| Formula | Space group | Case | experiment | Theory | Remark | Result |
|---|---|---|---|---|---|---|
| Fe3Zn | P-6m2 | - | - | r²SCAN | - | N(E) within ~0.2 eV of E_F 0.742 states/eV per atom; Fermi velocity averaged over the Fermi surface 2.900 10⁵ m/s |
| GaHg2AgS4 | I-42m, No. 121 | biaxially strained by +1% in the (001) plane | - | r²SCAN+SOC | - | strain-induced change in total energy 0.714 meV/atom; mean biaxial stress (tension positive) 0.483 GPa |
| Zn2CdSeTe2 | P3m1, No. 156 | - | - | PET-MAD-S 1.6 (machine-learned potential) | without LO-TO splitting | highest optical phonon frequency at Γ 215 cm⁻¹ |
| Ga6PdLa | P4/mmm, No. 123 | - | - | HSEsol | - | calculated bandgap energy 0.00 eV |
| Ta3C2S | P63/mmc | - | - | WC | - | N(E) within ~0.4 eV of E_F 0.331 states/eV per atom |
| ordered Hf0.75Zr0.25C | Pmmm, No. 47 | - | - | r²SCAN | - | N(E) within ~0.2 eV of E_F 0.114 states/eV per atom; VRH shear modulus G 190.8 GPa; Young's modulus (Voigt–Reuss–Hill average) 455.1 GPa; ν_H 0.193; polycrystalline P-wave velocity 6.715 km s⁻¹; isotropic aggregate V_S 4.142 km s⁻¹ |
| Pb2TlKBr6 | R3, No. 146 | - | - | PET-MAD-S 1.6 (machine-learned potential) | without LO-TO splitting | highest optical phonon frequency at Γ 155 cm⁻¹ |
| LuNbO4 | P21/c | - | - | AM05 | - | harmonic average of the effective mass of holes over crystal directions 0.819 m_e |
| half-Heusler PdTiGe | - | - | - | PET-OMat-S (machine-learned potential) | - | ΔE_f -0.62 eV per atom |
| Au2PtCa | P4/mmm, No. 123 | - | - | r²SCAN | - | ΔE_f -0.61 eV per atom |
| Rb2PbZnF6 | Fm-3m | - | - | PET-MAD-S 1.6+D3(BJ) (machine-learned potential) | without LO-TO splitting | highest optical phonon frequency at Γ 494 cm⁻¹ |
| In4NSbPAs | Cm | -0.75% uniaxial strain along [010] | - | PBEsol | without LO-TO splitting | highest optical phonon frequency at Γ 488 cm⁻¹ |
| Sn2SrSbAs | C2/m, No. 12 | - | - | optB88-vdW | - | atomic volume 32.4 Å3/atom |
| β-cristobalite silicon dioxide | I-42d, No. 122 | - | SiO2 (P42/mnm): optical gap = 8.75 eV (single crystal, 290 K, optical absorption threshold) | SCAN+rVV10 | - | calculated smallest valence-to-conduction band gap at the same k-point 6.467 eV |
| InGa2P3 | I-4m2 | -3% biaxial strain in the (001) plane | - | r²SCAN | - | calculated bandgap energy 1.55 eV |
| InSc3S6 | R3, No. 146 | - | - | r²SCAN | - | a-axis lattice constant 6.495 angstrom; lattice parameter c 17.63 angstrom; crystal density 3.420 g/cc; average nearest-neighbor distance 2.556 angstrom |